MgHgPb2P4 in I-4 | DFT-PBEsol | bulk modulus B0: 55 GPa
IrPtCuGa in F-43m | PET-OMAD-S (machine-learned potential) | bulk modulus B0: 211 GPa
tetragonal Zn3BeN2O in P4/mmm | SevenNet-0 (machine-learned potential) | bulk modulus B0: 148 GPa
tetragonal Sr2HfSe4 in I4/mmm | SevenNet-l3i5 (machine-learned potential) | bulk modulus B0: 51 GPa
cubic MnSnF6 in Fm-3m | PET-OMat-S (machine-learned potential) (remark: not the ground state) | bulk modulus B0: 68 GPa
YTiRuAg in P4mm | DFT-PBEsol | bulk modulus B0: 120 GPa
LaNiSn2Ge in I4mm | MACE-MPA-0 (machine-learned potential) | bulk modulus B0: 69 GPa
triclinic Cu2InBTeSe3 in P1 | PET-MAD-S 1.6 (machine-learned potential) | bulk modulus B0: 65 GPa
MoSiC2 in Pmn21 | MACE-MPA-0 (machine-learned potential) (remark: doubtful: the cell is unstable against strain in DFT) | bulk modulus B0: 152 GPa
orthorhombic ordered Rb0.75K0.25H in Cmmm | PET-OMat-S (machine-learned potential) | bulk modulus B0: 11 GPa
monoclinic KRbAuBr3F in Pm | SevenNet-l3i5 (machine-learned potential) | bulk modulus B0: 8 GPa
tetragonal LiCu2VS4 in P-42m | DFT (LDA) | bulk modulus B0: 32 GPa
ZrSiS in P4/nmm | DFT-PBEsol | bulk modulus B0: 139 GPa [expt.: bulk modulus = 141 GPa (tetragonal PbFCl-type, high-pressure synchrotron XRD)]
cubic molybdenum (Mo) in Pm-3n | DFT-PBEsol | bulk modulus B0: 275 GPa [expt.: Mo (bcc, Im-3m): bulk modulus = 263 GPa (polycrystal)]
rhombohedral CsYIn2Br6 in R3 | DFT-PBEsol | bulk modulus B0: 13 GPa
monoclinic HfSi4C5 in Cm | PET-OMat-S (machine-learned potential) | bulk modulus B0: 138 GPa